rVV10 predicts that Ni11Ge2Te4 (P4mm) has a volume of 16.0 Å³/atom.

TPSS gives Pb3C2Ge (P3m1) a density of states within about 0.2 eV of the Fermi level of 0.238 states/eV per atom.

MACE-MPA-0 (machine-learned potential) gives Al4NAsSb2 (R3m) an elastic constant C11 of 23.37 GPa, an elastic constant C12 of 96.89 GPa, an elastic constant C13 of 52.57 GPa, an elastic constant C33 of 137.1 GPa and an elastic constant C44 of 25.34 GPa.

DFT-LDA gives intermetallic PdCo3 (Cmmm) a density of states within about 0.2 eV of the Fermi level of 1.186 states/eV per atom, a mean Fermi velocity of 2.846 10⁵ m/s, a spin polarisation near the Fermi level of -75.34 % and a largest spin moment on one atom of 1.688 μB.

PET-OMat-S (machine-learned potential) gives the titanium carbide TiC (R3m) a volume of 13.6 Å³/atom. Experimentally, TiC (Fm-3m) has a volume of 10.13 Å³/atom (diffraction).

GGA-PBEsol predicts that HgTe (F-43m) (remark: doubtful) has a shear modulus (Hill average) of 13.66 GPa, a Young's modulus (Hill average) of 36.97 GPa, an elastic constant C11 of 52.16 GPa, an elastic constant C12 of 36.98 GPa, an elastic constant C44 of 20.24 GPa and a Poisson's ratio (Hill average) of 0.353. Experimentally, HgTe (F-43m) has a shear modulus of 14.6 GPa (290 K, Hill average from single-crystal stiffnesses), a Young's modulus of 39.4 GPa (290 K, Hill average from single-crystal stiffnesses), a C11 of 53.61 GPa (single crystal, 298 K), a C12 of 38.1 GPa (zincblende, 290 K), a C44 of 20.4 GPa (single crystal, 290 K) and a Poisson's ratio of 0.344 (isotropic average of measured elastic constants).

GGA-PBEsol predicts that Fe2Ti4CN (P-3m1) has a net magnetic moment of 0.16 μB/atom.

GGA-PBEsol gives anatase-type ZrO2 (I41/amd) a calculated band gap of 3.83 eV. When ZrO2 (phase not stated) is measured, the band gap is 5.8 eV.

GGA-PBEsol gives SiC (P63/mmc) a calculated smallest direct gap of 2.489 eV. Experimentally, SiC (3C, F-43m) has a smallest direct gap of 6.0 eV (298 K).

PET-OMAD-S (machine-learned potential) gives Mo2Ti2Si3Ge (Pm) (+0.5% biaxial strain in the (001) plane) an energy relative to the unstrained cell of 0.219 meV/atom and a mean in-plane stress, positive in tension of 0.471 GPa.

r2SCAN+rVV10 predicts that a two-dimensional (2D) nanosheet of thallium iodide TlI (biaxial in-plane strain ε = +1.5%) has a lowest optical phonon at the zone centre (negative if imaginary) of 20.02 cm⁻¹.

WC predicts that B2 MgY (Pm-3m) has a calculated band gap of 0.00 eV.

rev-vdW-DF2 predicts that Ge4SSe3 (Pm) (+1% [001] uniaxial strain, lateral dimensions fixed) has an energy relative to the unstrained cell of 0.272 meV/atom and a uniaxial stress, positive in tension of 0.498 GPa.

MACE-MPA-0 (machine-learned potential) gives the molybdenum arsenide MoAs (I41md) (lattice fixed to that of NbAs) an elastic constant C44 of 59.79 GPa.

PET-OMat-S (machine-learned potential) gives Mo3Ta3Si2C4 (P3m1) (remark: without LO-TO splitting) a highest zone-center phonon frequency of 653 cm-1.

PBE+D4 predicts that a sheet of In2SeS has a calculated smallest direct gap of 1.780 eV.

GGA-PBE gives NbWCN (P3m1) (-1.2% biaxial strain in the (0001) plane) a strain normal to the (0001) plane of 0.569 %.

GGA-PBE gives RuBaO2Se (P4/mmm) (under an applied pressure of 15 GPa) a lattice constant a of 4.083 Å, a lattice constant c of 4.733 Å, a density of 7.353 g/cm³, a mean distance to the nearest neighbour of 2.276 Å and a mean distance from the Ba site to its 4 nearest neighbours of 2.887 Å.

DFT-LDA gives intermetallic Co3Cu2 (Immm) a volume of 10.4 Å³/atom.

PBE+D3(BJ) predicts that the tungsten molybdenum vanadium sulfide WMo2VS8 (Pmm2) (+1.5% isotropic strain within the (001) plane) has a lattice constant a of 3.196 Å, a lattice constant b of 12.05 Å, a lattice constant c of 5.439 Å, a density of 5.417 g/cm³, a mean distance to the nearest neighbour of 2.377 Å and a shortest distance from V to its first shell of neighbours of 2.349 Å.

GGA-PBE predicts that Al3PAsSb (Cm) (on the lattice of Ga3PAsSb) has a calculated band gap of 0.96 eV.

DFT-LDA gives the cadmium sulfide CdS (P63mc) (-0.5% isotropic strain within the (10-10) plane) a volume of 24.3 Å³/atom. As measured, unstrained CdS (F-43m) has a volume of 24.81 Å³/atom (diffraction).

PET-OMat-S (machine-learned potential) predicts that the tantalum niobium nitride TaNb3N4 (C2/m) has a volume of 11.0 Å³/atom.

GGA-PBE predicts that the magnesium cadmium zinc telluride MgCd4ZnTe6 (Cm) (-0.5% isotropic strain within the (001) plane) has a mean electron effective mass of 0.08 m_e.

HSE06+D4 gives Al2SiO5 (Cmcm) a calculated smallest direct gap of 7.561 eV. Experiment gives Al2SiO5 (Pnma) a band gap of 9.1 eV (single crystal, XPS valence edge plus core-level electron energy loss onset).

PBE+D3(BJ) predicts that the bismuth selenide BiSe (P63mc) has a volume of 29.9 Å³/atom. In the lab, BiSe (Fm-3m) shows a volume of 26.87 Å³/atom (diffraction).

MACE-MPA-0 (machine-learned potential) predicts that Co3Ni2Si10 (C2/m) (+4.5% shear strain between [100] and [010]) has an energy relative to the unstrained cell of 4.111 meV/atom and a shear stress of 2.239 GPa.

DFT-LDA gives cubic GeTe (Fm-3m) a Poisson's ratio (Hill average) of 0.177, a longitudinal speed of sound in a polycrystal of 4.352 km/s, a transverse speed of sound in a polycrystal of 2.725 km/s and an elastic Debye temperature of 304.8 K. In the lab, GeTe (R3m) shows a longitudinal speed of sound of 3.3 km/s (polycrystal, resonant ultrasound spectroscopy), a transverse speed of sound of 1.8 km/s (polycrystal, resonant ultrasound spectroscopy) and a Debye temperature of 166 K (calorimetric, low-temperature limit). In the lab, GeTe (rhombohedral, R3m) shows a Poisson's ratio of 0.25 (ceramic, 300 K, derived from ultrasonic sound velocities).

r²SCAN gives NbTeF2 (P4/mmm) (+2.4% isotropic strain within the (001) plane) a volume of 23.4 Å³/atom.

GGA-PBEsol predicts that the indium gallium aluminum oxide InGaAl2O6 (R3) has a lattice constant a of 5.021 Å, a lattice constant c of 13.34 Å, a density of 5.720 g/cm³, a mean distance to the nearest neighbour of 1.911 Å, a shortest distance from In to its first shell of neighbours of 2.073 Å and a longest distance from In to its first shell of neighbours of 2.288 Å.

GGA-PBE gives the zinc platinum selenide ZnPtSe2 (P-3m1) a formation energy of -0.18 eV/atom.

GGA-PBEsol predicts that cubic SrZrO3 (Pm-3m) has a shear modulus (Hill average) of 94.51 GPa, a Young's modulus (Hill average) of 238.0 GPa, an elastic constant C11 of 343.2 GPa, an elastic constant C12 of 75.27 GPa and an elastic constant C44 of 74.60 GPa. Experiment gives SrZrO3 (perovskite, Pnma) a Young's modulus of 170 GPa.